1. K2PtO2 (space group Cmc21): PBEsol static εr 8.8
2. Hg₄SSe₂Te (space group Cmmm, #65), at the lattice parameters of Eu₄SSe₂Te: SevenNet-l3i5 (machine-learned potential) softest optical mode frequency at q = 0 (negative if unstable) -151.3 1/cm
3. BaPt₂Zn₂ (space group I4/mmm, #139), at a pressure of 2 GPa: HSE06 electronic DOS in a window of about ±0.2 eV centered on the Fermi energy 0.272 states/eV per atom
4. Cu2HgGeTeS2Se (space group Cm): r2SCAN density 6.107 g/cc, mean nearest-neighbour distance 2.385 Å, unit cell dimension a 8.165 Å, cell length b 8.110 Å, c-axis lattice parameter 6.808 Å, conventional unit cell angle β 126.0 degrees
5. Sr2IrCuN2 (space group Pmmm), on the lattice of Ca2IrCuN2: HSE06 (remark: without LO-TO splitting) top zone-centre optical mode 957 1/cm
6. Zr₂VC₂N (space group I4/mmm, #139): BEEF-vdW V/N 11.9 Å³/atom
7. K₂AcSbSe₄ (space group P2/m, #10): PET-OMat-S (machine-learned potential) formation energy per atom -1.24 eV per atom
8. Y3CuO6 (space group P2/m): AM05 direction-averaged hole mass mh (harmonic mean) 1.156 m₀
9. Ti₄Si₂CN (space group P3̄m1, #164): r2SCAN softest optical mode frequency at q = 0 (negative if unstable) 122.8 1/cm
10. BaCaAu₂P₂ (space group P3̄m1, #164): PET-OMAD-S (machine-learned potential) elastic stiffness constant C44 33.16 GPa, Voigt-Reuss-Hill Poisson ratio ν_VRH 0.261, polycrystalline longitudinal elastic wave velocity vl 3.926 km s⁻¹, polycrystalline shear wave velocity 2.232 km s⁻¹, θD^el 262.0 K
11. CrGaNbVO8 (space group Cm): HSE06 maximum zone-centre phonon frequency ω_max of the modelled cell 967.4 1/cm, maximum atom-resolved spin moment 2.550 μ_B, ΔH_mix relative to CrGaV₂O₈ (C2/m) and CrGaNb₂O₈ (C2/m) 10.12 meV atom⁻¹
12. La2ScInN (space group P4/mmm): PET-OMat-S (machine-learned potential) (remark: doubtful: the cell and its end members may not have kept one structure) ΔH_mix relative to Sc₃InN (Pm3̄m) and La₃InN (Pm3̄m) 81.40 meV atom⁻¹
13. SiO₂ (space group I4₁/amd, #141), at the lattice parameters of GeO₂: HSE06+BSE binding energy Eb of the lowest-energy direct exciton 0.520 eV, real part of the complex refractive index at 589 nm with excitonic effects 1.844 [lab value: unstrained SiO2 (amorphous): refractive index 1.46 (glass); unstrained SiO2 (α-quartz, P3121): exciton binding energy 0.6 eV (single crystal, approximate, absorption edge minus first exciton peak)]
14. BaNb₂O₆ (space group C2/m, #12): HISS+SOC polycrystalline shear wave velocity 3.049 km s⁻¹, θD^el 406.4 K
15. CaGa₂SiN₄ (space group I4̄2m, #121), at a pressure of 6 GPa: r2SCAN ΔV/V -4.026 %
16. TiSnO₄ (space group I4̄m2, #119), (001) biaxial strain, ε = +3%: HSE06 calculated minimum direct band gap 4.129 eV
17. PdPtTe2 (space group C2/m): SOGGA V/N 20.9 Å³/atom
18. BaCaSbF (space group P4/nmm, #129): BEEF-vdW elastic stiffness constant C33 35.78 GPa, elastic stiffness constant C44 12.70 GPa, Voigt-Reuss-Hill Poisson ratio ν_VRH 0.295, polycrystalline longitudinal elastic wave velocity vl 3.328 km s⁻¹, polycrystalline shear wave velocity 1.793 km s⁻¹, θD^el 189.9 K
19. Be4Te3Se (space group Amm2), +3% biaxial strain in the (010) plane, other dimensions held: HSE06 calculated minimum direct band gap 2.559 eV, E(ε) − E(0) 16.59 meV atom⁻¹, mean in-plane stress σ∥ (positive = tensile) 3.792 GPa
20. Cu₂GeTe₃ (space group Imm2, #44), (010) biaxial strain, ε = +2%: r2SCAN+SOC electronic DOS in a window of about ±0.2 eV centered on the Fermi energy 0.171 states/eV per atom, E(ε) − E(0) 6.891 meV atom⁻¹, mean in-plane stress σ∥ (positive = tensile) 1.996 GPa
21. Hg₅SSeTe₃ (space group R3m, #160): SevenNet-l3i5 (machine-learned potential) G_Hill 11.56 GPa, VRH Young's modulus 31.35 GPa, elastic stiffness constant C11 56.95 GPa, elastic stiffness constant C12 28.54 GPa, elastic stiffness constant C13 23.61 GPa, elastic stiffness constant C33 61.20 GPa
22. TaNi₆In (space group P4/mmm, #123): HISS V/N 12.1 Å³/atom
23. Au₃Ag₃Al₂ (space group P6̄2m, #189): EAM (force field) V/N 17.4 Å³/atom
24. Sc₂ZnHfO₆ (space group R3, #146): PBEsol B0 175 GPa
25. SnCd₄Se₂Te₃ (space group R3m, #160): PBEsol formation energy per atom -0.35 eV per atom
26. Mg2HfO4 (space group C2/m), -2.25% biaxial strain in the (100) plane, other dimensions held: r2SCAN softest optical mode frequency at q = 0 (negative if unstable) 157.7 1/cm, one-third of the trace of the high-frequency dielectric tensor 3.204, polarization-averaged long-wavelength refractive index 1.790
27. VP4 (space group C2/c), -2.4% biaxial strain in the (100) plane, other dimensions held: r2SCAN mean nearest-neighbour distance 2.217 Å, shortest P–X distance (X in the first shell) 2.191 Å, maximum first-shell P–neighbour separation r_max 2.381 Å
28. LaRuSi (space group P4/nmm): HSE06 V/N 21.6 Å³/atom [lab value: volume 20.92 Å³/atom (diffraction)]
29. Ta₅Pd₂ (space group I4/mmm, #139): SevenNet-0 (machine-learned potential) softest optical mode frequency at q = 0 (negative if unstable) 52.54 1/cm
30. HfPd2Cu (space group I4/mmm): PBEsol resistivity ρ at 300 K 9.9 uOhm cm
31. CdZn₃TeSe₃ (space group Pm, #6): r2SCAN softest optical mode frequency at q = 0 (negative if unstable) 45.40 1/cm
32. CsBe₂Cl₅ (space group C2, #5): optPBE-vdW V/N 25.3 Å³/atom